First-principles data

When TaPd2Ni [P4/mmm] is calculated with LDA, the average DOS within approximately ±0.2 eV of the Fermi level is 1.627 states/eV per atom, the mean magnitude of the group velocity on the Fermi surface is 1.950 10⁵ m/s and the largest atomic spin magnetic moment is 0.000 Bohr magnetons. When BiAuBa2 [Fm-3m] is calculated with PBEsol (remark: without LO-TO splitting), the highest-frequency Γ mode without LO–TO splitting is 86 cm^-1. When SnLa3C [I4mm] is calculated with r2SCAN (remark: doubtful: it relaxed to a cell whose proportions differ from the given one's by over 8%), the volume per atom is 30 Å^3/atom. We ran TM on NiSrSiGe2 [Fmm2] (remark: doubtful: it includes the strain energy of another functional's geometry) and found that its ΔE_mix vs. I4mm SrNiSi3 and I4mm SrNiGe3 is 13.87 meV atom⁻¹. We ran PBEsol on RbCsMgBrCl3 [I4mm] and found that its volume per atom is 31 Å^3/atom. We ran DD-PBE0 on YHBrI [P6_3mc] (under 2 GPa pressure) and found that its calculated bandgap is 4.3 eV. When ScLuTe [P4/nmm] is calculated with PBEsol, the resistivity ρ at 300 K is 39 μΩ·cm. When Cr2Ta [Fd-3m] is calculated with HSE06, the average DOS within approximately ±0.2 eV of the Fermi level is 0.501 states/eV per atom. When ordered Sr0.5Ca0.5Ag2 [Cm] is calculated with SevenNet-l3i5 (machine-learned potential), the highest Γ-point phonon frequency of the simulation cell is 143.6 cm^-1 and the ΔE_mix vs. Imma CaAg2 and Imma SrAg2 is 6.688 meV atom⁻¹. We ran rVV10 on ordered Sr0.5Ca1.5P [R-3m] and found that its calculated bandgap is 0.0 eV. We ran LDA on Ta3Sn [Pm-3n] (-3.6% biaxial strain in the (001) plane) and found that its volume per atom is 17 Å^3/atom. As measured, unstrained Ta3Sn (Pm-3n) has a volume of 18.36 Å³/atom (diffraction). We ran BEEF-vdW on FeNdSi3 [Fmm2] and found that its magnetic moment per atom is 0.6 μB per atom. When CdI2-type SiS2 [P-3m1] (+1% uniaxial strain along [11-20]) is calculated with PBEsol+D3(BJ), the ΔE vs. the undeformed cell is 1.090 meV atom⁻¹ and the longitudinal stress in uniaxial tension (+) or compression (−) is 2.030 GPa. When BiAsO4 [Pbcn] is calculated with HSE06, the calculated direct band gap is 4.329 eV. When Sc3AsS2Se4 [Cm] is calculated with MACE-MPA-0+D3(BJ) (machine-learned potential), the volume per atom is 22 Å^3/atom. We ran LDA on MnV3Ta2 [R-3m] (keeping the Zr2V3Mn lattice) and found that its average DOS within approximately ±0.2 eV of the Fermi level is 0.502 states/eV per atom.